Calculated properties

Task: estimate the RPBE result for Al$_4$As$_3$P in P-43m.
Answer: hardness (Vickers, empirical estimate) 6.241 GPa, longitudinal wave velocity of the polycrystalline aggregate 6.147 km/s, transverse acoustic velocity v$_T$ in polycrystalline form 3.572 km/s and Debye temperature derived from elastic moduli 413.1 K

Q: What does r2SCAN+D3(BJ)-ATM give for the (001) face of GeSiN$_2$O in P2$_1$ (19.2 Å film)?
A: The VBM depth below vacuum is 6.70 eV.

Q: What does PET-OMat-S (machine-learned potential) give for neutral indium on the aluminum site ($\mathrm{In_{Al}}$) in InGa$_2$AlO$_6$ in R3 (40-atom cell, from the pure elements)?
A: The ΔE$_f$ is 4.13 eV.

Q: What does HSE06@PBE give for a sheet of MoSeTe in P-3m1 (1 layer)?
A: The computed E$_g$ is 1.82 eV.

Experiment gives PtSn4 (orthorhombic PtSn4, Ccce) a work function of 4.7 eV (film, (010) face, photoemission secondary electron cut-off).
Task: estimate the LDA result for the (001) face of PtSn$_4$ in Ccce (6.5 Å film).
Answer: workfunction 4.33 eV

Task: estimate the HSE03 result for a 2D form of In$_5$GaSe$_6$ (remark: doubtful).
Answer: VBM depth below vacuum 6.35 eV

Task: estimate the LAK result for the neutral copper interstitial ($\mathrm{Cu_{i}}$) in HfSn$_2$Se$_6$ in C2/m (27-atom cell, from the pure elements) (remark: doubtful: it includes the strain energy of another functional's geometry).
Answer: ΔE$_f$ 0.49 eV

Q: What does r2SCAN+D3(BJ) give for a neutral aluminum monovacancy ($\mathrm{V_{Al}}$) in Nb$_3$AlC$_2$ in P6$_3$/mmc (48-atom cell)?
A: The N(E) within ~0.4 eV of E$_F$ is 0.329 states/eV per atom.

Q: What does PBEsol give for a neutral indium monovacancy ($\mathrm{V_{In}}$) (site 2 of 5) in In$_5$NP$_2$As$_2$ in Cm (30-atom cell) (remark: doubtful: the moment doesn't fit the electron count, so bands are partly filled on this k-mesh)?
A: The total spin moment m$_s$ of the cell is 1.667 μB and the largest atomic spin magnetic moment is 0.369 μB.

Task: estimate the PBEsol result for GeSiSO$_3$ in P1.
Answer: formation energy from the elements -1.79 eV/atom

Q: What does PBE give for SnSiO$_4$ in Cmmm?
A: The length of lattice vector a is 6.326 angstrom, the b-axis lattice constant is 6.503 angstrom, the length of lattice vector c is 2.976 angstrom, the mass density is 5.719 g/cm^3, the mean nearest-neighbor separation is 1.853 angstrom and the minimum atomic pair distance r$_{min}$ is 1.776 angstrom.

Q: What does r2SCAN+rVV10 give for the point defect Br_S (next to 1 Mo and 2 Ta) in Mo2 Re1 S8 Ta1 in #25 (1 in 16)?
A: The N(E) within ~0.4 eV of E$_F$ is 0.272 states/eV per atom.